Simulation summary

r2SCAN+D3(BJ) run on 2H-SnS₂, neutral Sᵢ center, under +1% of biaxial strain in the (0001) plane, 27-atom cell, Sn-rich (remark: doubtful: it includes the strain energy of another functional's geometry) finished: defect formation energy = 2.5 eV
DFT-PBE run on GaAlNAs [#156], neutral V_Ga center (4-fold site), 32-atom cell finished: density of states within about 0.4 eV of the Fermi level = 0.135 states/eV per atom
DFT (r2SCAN) run on (100) NiZnAl₄ surface [#97], 6.0 Å film finished: surface energy = 1.1 J/m2
DFT-PBEsol run on (010) FeB₄ surface [#58], 5.3 Å film (remark: doubtful) finished: density of states within about 0.2 eV of the Fermi level = 0.468 states/eV per atom
DFT-PBE run on (110) MoCrAl surface [#107], 10.8 Å film (remark: doubtful) finished: density of states within about 0.2 eV of the Fermi level = 0.838 states/eV per atom
DFT-PBEsol run on (010) ordered Hf₀.₅Ti₀.₅Si surface [#11], 3.7 Å film finished: density of states within about 0.2 eV of the Fermi level = 0.745 states/eV per atom
DFT-PBEsol run on TiV₂TaO₈ [#6] finished: energy of formation = -2.7 eV/atom
rigid-ion Morse (force field) run on SiO2 [P6222] finished: volume = 14 Å³/atom; vs observed: volume 13.23 Å³/atom (diffraction)
hybrid DFT (HSE06) run on (110) CdTe surface, 9.1 Å film finished: calculated band gap = 2.3 eV; vs observed: bulk CdTe (cubic, F-43m): band gap 1.45 eV
DFT-PBEsol run on (100) Hg₂MgS₂Se surface [#119], 6.3 Å film finished: mean distance to the nearest neighbour = 2.487 Å, distance between the film's outermost nuclei = 4.710 Å, shortest distance between two atoms = 2.390 Å
DFT (r2SCAN) run on (0001) hexagonal TaSi₂ surface, 11.0 Å film finished: calculated band gap = 0.0 eV; vs observed: bulk TaSi2 (P6222): band gap 0 eV (a metal, no gap)
DFT-PBEsol run on (112̄0) GeSiCSn surface [#160], 9.4 Å film (remark: doubtful: it includes the strain energy of another functional's geometry) finished: surface energy = 1.2 J/m2
DFT (r2SCAN) run on W2Se3S [Cm] finished: calculated smallest direct gap = 1.586 eV
BLYP run on HfZrO4 [Pc], (010) surface, 15.1 Å film finished: calculated smallest direct gap = 3.556 eV
PET-OMat-S (machine-learned potential) run on (101̄0) PdCo₂ surface [#194], 14.5 Å film finished: surface energy = 1.9 J/m2
DFT (LDA) run on reidite (ZrSiO₄) [#88], (001)-oriented surface, 10.6 Å film finished: ionization energy = 7.7 eV
optB86b-vdW run on (100) ordered PbSe₀.₈Te₀.₂ surface [#12], 18.9 Å film finished: calculated smallest direct gap = 0.502 eV
Stillinger-Weber (force field) run on HgZnS2 [P3m1] finished: elastic constant C44 = 22.89 GPa
PET-MAD-S 1.6+D3(BJ) (machine-learned potential) run on ZnGeBr₆ [#146] finished: bulk modulus = 19 GPa
WC run on (0001) 4H-Ag surface, 7.0 Å film (remark: doubtful: it includes the strain energy of another functional's geometry) finished: surface energy = 1.0 J/m2; vs observed: Ag (Fm-3m): mean surface energy 1.14 J/m² (crystal-vapour)
DFT-PBE run on Ni2GeSi, (100) film, about 9 Å thick, with V for the outermost Ge finished: work function = 3.9 eV
DFT-PBEsol run on (112̄0) Ga₂AlAs₂Sb surface [#156], 6.3 Å film finished: ionization energy = 5.0 eV
DFT-PBEsol run on α-quartz GeO₂ finished: mean electron mass = 0.40 m_e
DFT-PBE run on ordered RuGe₀.₅Si₀.₅ [#4], neutral Cᵢ center, 32-atom cell finished: largest shift of a host atom = 0.428 Å